Calculated properties

We ran PBEsol on rhombohedral TiBiAl2O6 (R32) (remark: doubtful: it includes the strain energy of another functional's geometry) and found that its energy of formation is -2.47 eV/atom.

We ran optB86b-vdW on orthorhombic SnMo3Te8 (Pmm2) and found that its density of states within about 0.4 eV of the Fermi level is 0.451 states/eV per atom.

When trigonal CoCu (P3m1) (-0.75% biaxial strain in the (0001) plane) is calculated with MACE-MPA-0 (machine-learned potential), the energy relative to the unstrained cell is 1.540 meV/atom and the mean in-plane stress, positive in tension is -2.942 GPa.

We ran HSE06@PBE on GeSi5C6 (P3m1) and found that its calculated band gap is 2.63 eV.

When hexagonal AuGeN (P63mc) is calculated with PET-OMat-S (machine-learned potential) (remark: doubtful: it relaxed to a cell whose proportions differ from the given one's by over 8%; without LO-TO splitting), the top optical phonon is 624 cm-1.

We ran HSE06@PBE on CsRbFCl (P4mm) (+1.5% uniaxial strain along [110], other dimensions held) and found that its calculated smallest direct gap is 6.231 eV.

When beta-CuSe (+2.25% uniaxial strain along [001], other dimensions held) is calculated with r2SCAN, the density of states within about 0.4 eV of the Fermi level is 0.336 states/eV per atom, the energy relative to the unstrained cell is 3.467 meV/atom and the uniaxial stress, positive in tension is 2.570 GPa.

When wurtzite AlN (P63mc) (-1.6% biaxial strain in the (10-10) plane) is calculated with PBE (remark: without LO-TO splitting), the top optical phonon is 727 cm-1. As measured, AlN (F-43m) has a highest zone-centre phonon of 646 cm⁻¹ (film, infrared spectroscopic ellipsometry).

We ran PBEsol on trigonal Ga2NP (P3m1) and found that its bulk modulus is 112 GPa.

We ran HSE06@PBE on GaAlO3 (R32) (R32 order with 71% unlike pairs) and found that its calculated band gap is 5.79 eV. When GaAlO3 (alloy, R-3c) is measured, the band gap is 6.45 eV (film, XPS energy-loss onset).

When Au2CuSn3 (Cm) (-3% biaxial strain in the (010) plane, other dimensions held) is calculated with PBEsol (remark: doubtful), the density of states within about 0.4 eV of the Fermi level is 0.344 states/eV per atom.

We ran HSE06@PBE on tetragonal ordered Hf0.25Zr0.75O2 (P-4m2) and found that its calculated smallest direct gap is 6.186 eV.